First-principles data

1. ScSbSeTe2 (R3m, #160): LDA volume 27 Å^3/atom
2. RuNiGe4 (R-3m): WC volume 16 Å^3/atom
3. 2H-tin disulfide (P-3m1, #164), +1% biaxial strain in the (0001) plane: PBEsol+D3(BJ) (remark: without LO-TO splitting) ω_max(Γ) 331 cm^-1; vs lab value: unstrained SnS2 (P-3m1): highest zone-centre phonon = 339 cm⁻¹ (single crystal, room-temperature far-infrared reflectivity)
4. TaVO5 (Pm, #6), at 4.5 GPa: r2SCAN directionally averaged hole effective mass (harmonic mean) 1.862 m_0
5. RbKCl2 (P4/mmm), +1.5% uniaxial strain along [100], other dimensions held: r2SCAN static dielectric constant ε_0 5
6. rock-salt BaS (Fm-3m): MACE-MPA-0 (machine-learned potential) polycrystalline shear modulus in the Voigt-Reuss-Hill approximation 25.58 GPa, Young's modulus (Voigt–Reuss–Hill average) 64.32 GPa, elastic tensor component C11 89.90 GPa, elastic tensor component C12 21.35 GPa, elastic tensor component C44 20.99 GPa, Poisson's ratio (Hill) 0.258
7. manganese diboride (P6/mmm, #191), +1.5% biaxial strain in the (0001) plane: PBEsol a 3.032 angstrom, c-axis lattice parameter 2.854 angstrom, D_calc 5.594 g/cm3, average nearest-neighbor distance ⟨d_NN⟩ 1.920 angstrom, d_min(Mn–first shell) 2.259 angstrom, longest Mn bond length in the first coordination shell 2.259 angstrom; vs lab value: unstrained MnB2 (P6/mmm): a = 3.005, c = 3.038 Å (diffraction), density = 5.3 g/cm³
8. BiSb3SeTe5 (R3m, #160): PET-MAD-S 1.6+D3(BJ) (machine-learned potential) formation energy from the elements -0.2 eV atom⁻¹
9. TiTaGeSi3 (C222, #21): r²SCAN+rVV10 volume 15 Å^3/atom
10. HfPtSe4 (P2/m, #10): PBE+D3(BJ) bulk modulus B 39 GPa
11. HgGaSSe (R3m, #160): LDA volume 23 Å^3/atom
12. La4TiCAs4 (P-6m2, #187), at 6 GPa: PBEsol (remark: doubtful) density of states N(E) averaged over approximately E_F ± 0.2 eV 0.329 states/eV per atom
13. FeRu (R-3m): PBEsol (remark: not the ground state) net spin moment 0.8 μB/atom
14. tin dioxide (R32, #155): PBE+D3(BJ) volume 26 Å^3/atom; vs lab value: SnO2 (P42/mnm): volume = 11.91 Å³/atom (diffraction)
15. Ti3Co3GeSi2 (P-6, #174): PBE formation energy from the elements -0.7 eV atom⁻¹
16. InAuO (Cmme), at 9 GPa: r2SCAN longest In bond length in the first coordination shell 2.251 angstrom, (V − V_0)/V_0 -14.61 %
17. Na2H4NiSe2O10 (P-1, #2): mBJ max. atomic spin moment m_s 1.841 Bohr magnetons
18. fluorite titanium dioxide (Fm-3m, #225): PBE structural energy difference relative to the P21/c form 240.8 meV/atom
19. rhombohedral antimony (R-3m, #166), +2% biaxial strain in the (0001) plane, other dimensions held: SevenNet-0 (machine-learned potential) E(ε) − E(0) 6.371 meV/atom, direction-averaged in-plane stress σ_ip (positive for tension) 1.487 GPa
20. TiSiC2 (P3m1, #156): r²SCAN+rVV10 formation energy from the elements -0.2 eV atom⁻¹
21. TiSnSSe3, sheet: PBE work function Φ 5.6 eV
22. LiAgCl2 (Pmn2_1, #31): PBEsol lowest zone-centre optic mode frequency (negative when imaginary) 23.06 cm^-1
23. Ga4N2PAs (I-42m, #121), +2% biaxial strain in the (110) plane: r2SCAN ε_zz (z normal to the (110) plane) -1.008 %
24. ordered MnZr0.5Ti0.5O3 (R3, #146): SevenNet-0 (machine-learned potential) bulk modulus B 140 GPa